Calculated properties

crystal, symmetry, system, method, remark, cell volume per atom [Å3/atom], lab value
MnC4N6, "P42/mnm, tetragonal", -, r2SCAN, not the ground state, 16.4, "MnC4N6 (Pnnm): volume 15.27 Å³/atom (123 K, diffraction)"
P4SO6, "P21/c, monoclinic", under an applied pressure of 2 GPa, PET-OMat-S+D3(BJ) (machine-learned potential), -, 14.3, -
HgBe4Se2Te3, "R3m, rhombohedral", -, HSE06, -, 22.5, -
CoAl4Ni2Cu, "P4mm, tetragonal", -, r2SCAN, -, 11.9, -
Cu5Ge, "R32, rhombohedral", -, r2SCAN, -, 12.0, -
Pt5NiGeSi2, "I-4m2, tetragonal", -, BEEF-vdW, -, 16.0, -
CoAu5In2Bi2, P3m1, -, BEEF-vdW, -, 23.4, -
PtAlO4, "I41md, tetragonal", -, r2SCAN, -, 9.9, -
C14H14Cl2HgN2O, P-1, -, HSE06+D3, -, 11.2, "volume 11.55 Å³/atom (293 K, diffraction)"
Li7Mn5O12, "P2/m, monoclinic", -, MACE-MPA-0 (machine-learned potential), -, 9.2, -
LaPdIn4Ga2, P4/mmm, -, SevenNet-0 (machine-learned potential), -, 23.6, -
TiCoRhSi, "Cmmm, orthorhombic", biaxially strained by +2% in the (001) plane, PET-OMat-S (machine-learned potential), -, 13.2, -
TiW2Al6, C222, at 6 GPa, PBEsol, -, 14.9, -
CsTiI3, "P63/mmc, hexagonal", biaxially strained by +1% in the (10-10) plane, MACE-MPA-0 (machine-learned potential), -, 41.8, -
MgPdGa, "P21/c, monoclinic", -, HSE06, -, 17.4, -
CoNiAl4O8, "F-43m, cubic", -, PBEsol, not the ground state, 9.4, -